Ta-V-W compound Ta$_3$VW$_4$ (P4/mmm), (110) face, 6.7 Å thick by HSE06 hybrid DFT -> work function 4.92 eV
Zr-Co-Ni-Al compound Zr$_3$CoNi$_2$Al$_3$ (P$\bar{6}$2m), (10$\bar{1}$0) face, 5.9 Å thick by r2SCAN+rVV10 -> work function 3.62 eV
zirconium titanium nitride (Zr$_2$TiN$_2$) (C2/m), (001) face, 11.3 Å thick by HSE06 hybrid DFT -> work function 2.96 eV
Ti-Ta-Cu compound TiTaCu (P4/nmm), (100) face, 6.4 Å thick by HSEsol -> work function 3.63 eV
L12 PtNi3 (Pm-3m), (111) surface, 8.3 Å film by DFT-LDA -> work function 5.62 eV
In-Ga-Bi compound InGa$_4$Bi, (11-20) film, ≈7 Å thick, Ga → Zn substitution at the outermost Ga sites by HSE06 hybrid DFT (remark: doubtful) -> work function 4.08 eV
Mn4GaAl5 (C2/m), (100) surface, 11.8 Å film by r2SCAN+rVV10 -> work function 4.63 eV
NbWSi$_2$C$_4$(11$\bar{2}$0) slab (P3m1), 4.7 Å thick by vdW-DF2 -> work function 4.74 eV
InSn (Pmmn), (001) surface, 20.1 Å film by HISS -> work function 4.24 eV
Mo$_2$VS$_3$Se$_3$ (Cm), sheet, number of layers: 2 by SCAN+rVV10 (remark: doubtful) -> work function 5.64 eV
Ti-Ni-Al compound Ti$_2$NiAl (I4/mmm), (100) face, 10.3 Å thick by optPBE-vdW -> work function 4.25 eV
Sr-Mg-In-Sn compound SrMg$_2$InSn (I4mm), (100) face, 9.3 Å thick by HISS (remark: doubtful: the k-mesh, or the interpolation on it, may be too coarse) -> work function 3.50 eV
Hf-Mn-Ir compound Hf$_2$MnIr (P4/mmm), (110) face, 4.5 Å thick by HSE06 hybrid DFT -> work function 4.08 eV
Sr-Pt-Au-Sn compound SrPtAuSn$_2$, (100) film, ~9 Å thick, indexed on the ordered crystal's axes, outermost Sn replaced by Ge by HSE06 hybrid DFT -> work function 4.03 eV
IrSi (P21/c), (010) surface, 20.5 Å film by HSE06 hybrid DFT -> work function 4.74 eV [expt.: IrSi (Pnma): work function 5.08 eV (photoemission in UHV)]
MgPd6Zn5 (Cmmm), (010) surface, 18.4 Å film by r2SCAN meta-GGA -> work function 4.40 eV